Computed values

Pb3Si11 (I-4m2) | DFT (PBEsol) | volume 23.5 Å³ per atom
TaMo2 (P4/mmm) | BEEF-vdW | volume 16.6 Å³ per atom
palladium diarsenide (C2/c) | LAK | volume 21.4 Å³ per atom; vs measured: PdAs2 (Pa-3): volume = 17.81 Å³/atom (diffraction)
TeO2 (Fdd2), at 15 GPa | rMS-RPBEl | volume 12.9 Å³ per atom; vs measured: TeO2 (P41212) at ambient pressure: volume = 14.66 Å³/atom (diffraction)
AgAuZnCl4 (I-4) | DFT (PBEsol) | volume 24.6 Å³ per atom
CdPbGeO4 (Pmc21) | r2SCAN meta-GGA | volume 14.0 Å³ per atom
SrCuP (P-6m2) | DFT (PBEsol) | volume 20.2 Å³ per atom
GaAlAsSb (Pmm2), (001)-plane biaxial strain: -1.5% | r2SCAN meta-GGA | volume 25.5 Å³ per atom
Sc4TiO8 (C2/m), (010)-plane biaxial strain: -1.5% | DFT (PBEsol) | volume 11.7 Å³ per atom
Nb3P2 (P4/mbm) | HSE06 hybrid DFT | volume 15.2 Å³ per atom
titanium diselenide (P63mc), (0001)-plane biaxial strain: +0.8% | r2SCAN+D3(BJ) | volume 22.5 Å³ per atom; vs measured: unstrained TiSe2 (P-3m1): volume = 21.60 Å³/atom (diffraction)
Cs2RbNa3As2 (R-3m) | DFT-LDA | volume 36.1 Å³ per atom
BaCaAu2Ag2 (C2/m) | DFT (PBEsol) | volume 24.7 Å³ per atom
rock-salt calcium selenide (Fm-3m) | r2SCAN meta-GGA | volume 26.2 Å³ per atom
Nb4Mo3Pt (Pmmm), (001)-plane biaxial strain: +1.5% | GAM | volume 17.1 Å³ per atom
A15 Nb3Te | PET-OMAD-S (machine-learned potential) | volume 17.9 Å³ per atom